First-principles data

With PBE+D3(BJ), we obtain for SbSe4V (space group P-6m2) (biaxially strained by +2% in the (0001) plane) a density of states within about 0.2 eV of the Fermi level of 0.500 states/eV per atom, a spin polarisation near the Fermi level of -10.31 %, a largest spin moment on one atom of 1.015 μB, an energy relative to the unstrained cell of 6.342 meV/atom and a mean in-plane stress, positive in tension of 1.931 GPa. With DFT-PBEsol, we obtain for AlCu (space group R-3m) (cell parameters taken from PtCu) a density of states within about 0.2 eV of the Fermi level of 0.340 states/eV per atom, a mean Fermi velocity of 8.763 10⁵ m/s, a Drude plasma energy (mean over directions) of 7.855 eV, a Drude plasma energy (in the basal plane) of 8.125 eV, a Drude plasma energy (along c) of 7.286 eV and a resistivity times mean free path, ρλ (mean over directions) of 8.148 10⁻¹⁶ Ω m². With DFT-PBEsol, we obtain for AgAuSn2 (space group P-3m1) (cell parameters taken from AgCuSn2) a density of states within about 0.2 eV of the Fermi level of 0.336 states/eV per atom and a mean Fermi velocity of 10.85 10⁵ m/s. With DFT-PBE, we obtain for Nb3Sn (space group Pm-3m) (biaxially strained by -0.5% in the (111) plane) a density of states within about 0.2 eV of the Fermi level of 1.027 states/eV per atom, an energy relative to the unstrained cell of 1.022 meV/atom and a mean in-plane stress, positive in tension of -1.457 GPa. With DFT-PBE, we obtain for tetragonal perovskite O3RuSr (space group I4/mcm) (ε_[100] = +1.5%, uniaxial) a density of states within about 0.2 eV of the Fermi level of 0.475 states/eV per atom, a spin polarisation near the Fermi level of -27.46 % and a largest spin moment on one atom of 1.224 μB. Experimentally, unstrained O3RuSr (perovskite, Pnma) has an ordered moment of 1.4 μB (for Ru, neutron diffraction). Calculations on Li2MgTl (space group Fm-3m) with DFT-PBEsol yield a density of states within about 0.2 eV of the Fermi level of 0.306 states/eV per atom, a mean Fermi velocity of 10.13 10⁵ m/s, a Drude plasma energy (mean over directions) of 6.648 eV and a resistivity times mean free path, ρλ (mean over directions) of 11.29 10⁻¹⁶ Ω m². Calculations on a sheet of TiMoTe4 (+2% uniaxial strain along a shortest lattice vector, other dimensions held) with DFT-PBEsol yield a density of states within about 0.2 eV of the Fermi level of 0.727 states/eV per atom, an energy relative to the unstrained cell of 2.384 meV/atom and a uniaxial stress, positive in tension of 1.101 N/m. With DFT-r2SCAN, we obtain for InN2Y (space group P4/mmm) (remark: doubtful) a density of states within about 0.2 eV of the Fermi level of 0.009 states/eV per atom. Calculations on CrSSe (space group P3m1) with DFT (LDA) yield a density of states within about 0.2 eV of the Fermi level of 0.583 states/eV per atom, a mean Fermi velocity of 3.255 10⁵ m/s, a spin polarisation near the Fermi level of 76.65 % and a largest spin moment on one atom of 2.273 μB. Calculations on Fe (space group Im-3m) with RPBE yield a density of states within about 0.2 eV of the Fermi level of 1.002 states/eV per atom, a mean Fermi velocity of 3.722 10⁵ m/s, a spin polarisation near the Fermi level of 40.54 % and a largest spin moment on one atom of 2.297 μB. Measurements on it find an ordered moment of 2.2 μB (for Fe, polarized neutron diffraction). Calculations on CN2NbW2 (space group C2) with DFT (LDA) yield a density of states within about 0.2 eV of the Fermi level of 0.296 states/eV per atom. With DFT (LDA), we obtain for CoMnNiPd (space group Pmm2) a density of states within about 0.2 eV of the Fermi level of 1.060 states/eV per atom, a mean Fermi velocity of 2.227 10⁵ m/s, a spin polarisation near the Fermi level of -37.94 % and a largest spin moment on one atom of 3.266 μB. With DFT-PBEsol, we obtain for TiNbAl4 (space group Amm2) a density of states within about 0.2 eV of the Fermi level of 0.416 states/eV per atom. With DFT-PBEsol, we obtain for AgCo3CuIn (space group P-6m2) (P = 2.5 GPa) a density of states within about 0.2 eV of the Fermi level of 1.379 states/eV per atom, a spin polarisation near the Fermi level of -70.79 % and a largest spin moment on one atom of 1.556 μB. With LDA (VWN), we obtain for BInNSb (space group P3m1) (biaxially strained by +2.4% in the (0001) plane) a density of states within about 0.2 eV of the Fermi level of 0.144 states/eV per atom. With DFT-PBEsol, we obtain for CrGeNb (space group P-62m) (ε_[0001] = +3%, uniaxial) a density of states within about 0.2 eV of the Fermi level of 0.611 states/eV per atom, an energy relative to the unstrained cell of 6.143 meV/atom and a uniaxial stress, positive in tension of 4.702 GPa. With DFT-PBE, we obtain for ordered In0.5Al0.5As0.25Sb0.75 (space group Imm2) a density of states within about 0.2 eV of the Fermi level of 0.490 states/eV per atom. Calculations on ReS3SeSn (space group P3m1) with LAK yield a density of states within about 0.2 eV of the Fermi level of 0.343 states/eV per atom. With DFT-PBEsol, we obtain for ordered Sn0.25Si0.25Ge0.5 (space group R3m) (biaxially strained by -0.5% in the (10-10) plane) a density of states within about 0.2 eV of the Fermi level of 0.065 states/eV per atom, an energy relative to the unstrained cell of 0.595 meV/atom and a mean in-plane stress, positive in tension of -0.666 GPa. With LAK, we obtain for NW (space group P63/mmc) a density of states within about 0.2 eV of the Fermi level of 0.297 states/eV per atom. With DFT (LDA), we obtain for fluorite-type CoSi2 (space group Fm-3m) (biaxially strained by +1.6% in the (110) plane) a density of states within about 0.2 eV of the Fermi level of 0.343 states/eV per atom, a mean Fermi velocity of 7.409 10⁵ m/s, an energy relative to the unstrained cell of 6.204 meV/atom and a mean in-plane stress, positive in tension of 4.755 GPa. With DFT-PBEsol, we obtain for CoCuO6Sr2 (space group P4/mmm) (+2% uniaxial deformation along [100], cell otherwise fixed) a density of states within about 0.2 eV of the Fermi level of 0.650 states/eV per atom, a spin polarisation near the Fermi level of -60.96 %, a largest spin moment on one atom of 1.864 μB, an energy relative to the unstrained cell of 2.529 meV/atom and a uniaxial stress, positive in tension of 4.021 GPa. Calculations on AlKTe2 (space group P3m1) (cell parameters taken from AgAlTe2) with DFT-PBEsol (remark: doubtful) yield a density of states within about 0.2 eV of the Fermi level of 0.161 states/eV per atom. Calculations on Co2NbNi (space group P4/mmm) with DFT (LDA) yield a density of states within about 0.2 eV of the Fermi level of 0.966 states/eV per atom, a mean Fermi velocity of 2.054 10⁵ m/s, a spin polarisation near the Fermi level of -13.10 % and a largest spin moment on one atom of 0.147 μB. Calculations on AgSn2 (space group Fm-3m) with revPBE (remark: doubtful) yield a density of states within about 0.2 eV of the Fermi level of 0.578 states/eV per atom and a mean Fermi velocity of 9.906 10⁵ m/s. With DFT-PBEsol, we obtain for L12 Fe3Ga (space group Pm-3m) (remark: doubtful) a density of states within about 0.2 eV of the Fermi level of 0.521 states/eV per atom and a spin polarisation near the Fermi level of -10.50 %. With DFT-PBE, we obtain for perovskite FeO3Sr a density of states within about 0.2 eV of the Fermi level of 0.222 states/eV per atom, a spin polarisation near the Fermi level of -29.38 % and a largest spin moment on one atom of 2.776 μB. Measurements on it find an ordered moment of 2.96 μB (cubic perovskite, single crystal, for Fe, 2 K, single-crystal neutron diffraction). With PBE+D3, we obtain for BiFIn2 (space group P4/nmm) (biaxially strained by -2.4% in the (001) plane) a density of states within about 0.2 eV of the Fermi level of 0.256 states/eV per atom. With GFN1-xTB (tight binding), we obtain for MoNbS2Se2 (space group P3m1) (ε_[1-100] = -1%, uniaxial) a density of states within about 0.2 eV of the Fermi level of 0.772 states/eV per atom, an energy relative to the unstrained cell of 0.526 meV/atom and a uniaxial stress, positive in tension of -1.094 GPa. Calculations on PbSiTi2 (space group P-6m2) (cell parameters taken from Ti2SiGe) with rev-vdW-DF2 yield a density of states within about 0.2 eV of the Fermi level of 0.579 states/eV per atom and a mean Fermi velocity of 2.993 10⁵ m/s. With DFT (LDA), we obtain for NiPdTe4 (space group P2/m) a density of states within about 0.2 eV of the Fermi level of 0.485 states/eV per atom. With DFT-PBE, we obtain for Ge4Si3Ta (space group Amm2) a density of states within about 0.2 eV of the Fermi level of 0.345 states/eV per atom.